Calculated properties

With DFT-LDA, we obtain for Ga4N3Sb (#156) a N(E) within ~0.2 eV of E_F of 0.135 states/eV per atom.
Calculations on CuZn2AlSe4 (#121) with DFT (PBE) yield a direction-averaged hole mass m_h (harmonic mean) of 0.297 mₑ.
With DFT (r2SCAN), we obtain for Hf4CN3 (#221) (-1% biaxial strain in the (001) plane) an average volume per atom of 11.5 Å3/atom.
Calculations on Cu2CdSnO4 (I4mm) (at 10 GPa) with optB88-vdW yield an average volume per atom of 11.6 Å3/atom.
Calculations on Nb4AsP3 (#5) with vdW-DF-cx (remark: doubtful) yield a N(E) within ~0.2 eV of E_F of 0.116 states/eV per atom.
With PET-OMat-S (machine-learned potential), we obtain for TiWCo3Ni3 (#25) an average volume per atom of 11.7 Å3/atom.
With DFT (r2SCAN), we obtain for zinc-blende CdTe (F-43m) (-1.2% uniaxial strain along [110]) a computed direct gap E_g,dir of 1.120 eV. As measured, unstrained CdTe (F-43m) has a band gap of 1.51 eV (single crystal, 300 K, optical absorption).
Calculations on Hg2ZnSe3 (#5) with PET-OMat-S (machine-learned potential) yield a K_0 of 14 GPa.
With PW91, we obtain for TiSiC2 (#186) (-4.5% uniaxial strain along [1-100]) an effective mass of electrons of 0.39 mₑ.
Calculations on Hf2WTiO8 (C2/m) with SCAN (remark: doubtful: it includes the strain energy of another functional's geometry) yield a ΔE_f of -3.16 eV/atom.
Calculations on magnesium zirconate (MgZrO3) (#140) with HSE06@PBE yield a computed band gap of 3.55 eV.
With DFT (PBE), we obtain for TaOS (#31) (at 3 GPa) a N(E) within ~0.2 eV of E_F of 0.461 states/eV per atom.
With r2SCAN+rVV10, we obtain for BaCaHf2O6 (I-42m) a computed direct gap E_g,dir of 4.684 eV.
With DFT (r2SCAN), we obtain for ThAl2 (P6/mmm) a computed band gap of 0.00 eV.
Calculations on AuBSi (P63/mmc) with MACE-MPA-0 (machine-learned potential) (remark: doubtful: it relaxed to a cell whose proportions differ from the given one's by over 8%) yield an average volume per atom of 14.0 Å3/atom.
Calculations on platinum (Pt) with SCAN yield a K_0 of 296 GPa. Experimentally, Pt (Fm-3m) has a bulk modulus of 277 GPa (298 K).
Calculations on Mn3PbSO8 (#43) with PBE+U yield an average volume per atom of 13.4 Å3/atom.
With DFT (PBEsol), we obtain for Si3GeO8 (#5) (+3.38% shear strain between [010] and [001]) an E(ε) − E(0) of 2.838 meV per atom and a τ_shear of 1.807 GPa.
Calculations on Sb2InP3 (P-6m2) with MACE-MPA-0 (machine-learned potential) yield an average volume per atom of 27.6 Å3/atom.
With DFT (r2SCAN), we obtain for WReSe4 (P-6m2) a N(E) within ~0.2 eV of E_F of 0.373 states/eV per atom, a spin polarization near E_F of 73.20 % and a maximum atom-resolved spin moment of 0.780 Bohr magnetons.
Calculations on Ga3B3N5As (#8) with MACE-MPA-0 (machine-learned potential) yield a ΔE_f of -0.32 eV/atom.
With HSE06@PBE, we obtain for trigonal tellurium a computed direct gap E_g,dir of 0.541 eV. When it is measured, the band gap is 0.33 eV (0 K).
Calculations on a 2D form of MoW3Se6Te2 with HSE06@PBE yield a computed direct gap E_g,dir of 1.845 eV.
With SevenNet-l3i5 (machine-learned potential), we obtain for PdCoPt3Ni3 (#115) an average volume per atom of 13.2 Å3/atom.